Within PBEsol, Pb₃SSe₂ (C2/m, No. 12) (biaxially strained by +1.2% in the (001) plane) (remark: doubtful: it relaxed to a cell whose proportions differ from the given one's by over 8%) is found to have a volume of 28 Å³/atom.
Within SevenNet-0 (machine-learned potential), LuYO₃ (P3m1, No. 156) is found to have a shear modulus (Hill average) of 35.57 GPa, a Young's modulus (Hill average) of 99.00 GPa, an elastic constant C11 of 249.1 GPa, an elastic constant C12 of 152.4 GPa, an elastic constant C13 of 105.7 GPa and an elastic constant C33 of 182.1 GPa.
HfVSSe₃ (P3m1, No. 156) (-0.5% [11̄00] uniaxial strain) was studied in PBE+D3(BJ), where its density of states within about 0.4 eV of the Fermi level equals 0.433 states/eV per atom, its spin polarisation near the Fermi level equals 55.88 %, its largest spin moment on one atom equals 1.144 μB, its energy relative to the unstrained cell equals 0.197 meV/atom and its uniaxial stress, positive in tension equals -0.506 GPa.
Within SevenNet-0 (machine-learned potential), ordered Ga₀.₄Al₀.₆As (R3m, No. 160) is found to have a shear modulus (Hill average) of 31.05 GPa, a Young's modulus (Hill average) of 80.23 GPa, an elastic constant C11 of 110.5 GPa, an elastic constant C12 of 44.10 GPa, an elastic constant C13 of 38.68 GPa and an elastic constant C33 of 114.9 GPa.
SnO2 (P42/nmc) was studied in SCAN, where its volume equals 11 Å³/atom. Measurements on SnO2 (P42/mnm) find a volume of 11.91 Å³/atom (diffraction).
Within MACE-MPA-0 (machine-learned potential), LaPbAlNbO6 (F-43m) (remark: without LO-TO splitting) is found to have a top optical phonon of 733 cm-1.
Within PBE, Nb₃VC₃Si (P3m1, No. 156) is found to have a volume of 12 Å³/atom.
Within LDA+SOC, thallium lead triiodide (TlPbI₃) (Pm3̄m, No. 221) (remark: doubtful: the gap is so narrow that the bands may be crossed or inverted) is found to have a computed band gap of 0.1 eV. In experiments on TlPbI3 (perovskite-like), the band gap is 2.3 eV.
Within PBE+D3(BJ), Ge2SSe3 (P3m1) (on the lattice of Ti2SSe3) is found to have a computed band gap of 0.0 eV.
PdNi (P6̄m2, No. 187) (biaxially strained by -1.5% in the (101̄0) plane) was studied in SCAN, where its net moment equals 0.6 μB/atom.
MoZrN₂ (P6̄m2, No. 187) was studied in PBEsol, where its density of states within about 0.2 eV of the Fermi level equals 0.563 states/eV per atom.
Within r2SCAN, ordered Sn₀.₅GeSi₁.₅N₄ (C2, No. 5) is found to have a volume of 11 Å³/atom.